First-principles data

Crystal, Symmetry, Functional, Result, observed
PtNiSc2, #123, r²SCAN, "optical dielectric constant (real part, 633 nm) -2.8; imaginary part of the dielectric constant at a wavelength of 633 nm 8.1", -
CaNi5Ga7, Imm2, r²SCAN, absorption cross section per unit volume of a small sphere in water from 400 to 700 nm 16 μm²/μm³; absorption cross section per unit volume of a small sphere in water from 700 to 1350 nm 4.6 μm²/μm³, -
AlAuCu, #12, r²SCAN, imaginary part of the interband dielectric function at 3 eV 9.6; imaginary part of the interband dielectric function at 5 eV 5.0, -
NaNp2F7, C2/m, r²SCAN, formation energy -3.9 eV per atom, -
GaScBa, #129, r²SCAN, per-atom electron population of the occupied Ba(5p) states 6.0; occupied Ba 5p band centre relative to EF -14.02 eV; per-atom electron population of the occupied Sc(3d) states 1.7; occupied Sc 3d band centre relative to EF -1.02 eV; per-atom electron population of the occupied Ga(4s) states 1.4; occupied Ga 4s band centre relative to EF -5.67 eV, -
LaCuSnS3, P21/m, r²SCAN, V/N 25 Å³/atom, -
PtLaSr2, #129, r²SCAN, calculated bandgap energy 0.0 eV, -
C4H2Ag2O4, #14, r2SCAN+rVV10, mean Bader charge on silver atoms 0.69 e; mean Bader charge on hydrogen atoms 0.12 e; mean Bader charge on carbon atoms 0.82 e; mean Bader charge on oxygen atoms -1.23 e, -
Na2CaP2S6·8H2O, #15, r2SCAN+rVV10, V/N 12 Å³/atom, "volume 12.41 Å³/atom (223 K, diffraction)"
TiCs3S3, #14, r2SCAN+rVV10, mean Bader atomic volume of cesium 38.0 Å³; mean Bader atomic volume of titanium 11.3 Å³; mean Bader atomic volume of sulfur 37.3 Å³, -
AgSr2Sb, #225, r2SCAN shifted to the HSE06 gap + SOC, long-wavelength limit of the optical refractive index n∞ 6.00; ε∞ 36.0; real refractive index (589 nm) 2.88; direct optical absorption onset E_onset at 1 μm⁻¹ 0.35 eV; calculated energy difference ΔE (absorption onset minus band gap) 0.08 eV; direct optical absorption onset E_onset at 10 μm⁻¹ 0.59 eV, -
Ga5ZrSc4, #123, r²SCAN, ωp 4.19 eV; rms Fermi velocity ⟨v_F²⟩^(1/2) 4.53 ×10⁵ m/s; product of electrical resistivity ρ and carrier mean free path λ 15.3 ×10⁻¹⁶ Ω m²; plasma frequency along the direction where it is lowest 3.12 eV; highest plasma frequency ωp in any direction 4.63 eV; ρ0λ along the best axis 12.4 ×10⁻¹⁶ Ω m², -
ZnY4PSe2, #10, r²SCAN, free-carrier plasma energy without interband screening 2.51 eV; smallest principal Drude plasma energy ħω_p 2.30 eV; position of the lowest plasmon resonance 15.90 eV; solar absorptance αs (opaque) 56 %; luminous transmittance T_lum for a 10 nm thin film 53 %; spectral width of the indefinite-permittivity range 0.00 eV, -
YLiI3, #11, r2SCAN+rVV10, b-axis electron effective mass 0.47 mₑ; me* along [10−1] 4.6 mₑ, -
Sn3YbCs4Se9, #146, r2SCAN+rVV10, mean Bader charge on cesium atoms 0.80 e; mean Bader charge on ytterbium atoms 1.59 e; mean Bader charge on tin atoms 1.23 e; mean Bader charge on selenium atoms -0.94 e, -
PdAg2Cs3Br9, #164, r2SCAN+rVV10, partial DOS of Ag 4d states at EF per eV and Ag atom 0.30; partial DOS of Pd 4d states at EF per eV and Pd atom 0.50; partial DOS of Br 4p states at EF per eV and Br atom 0.25, -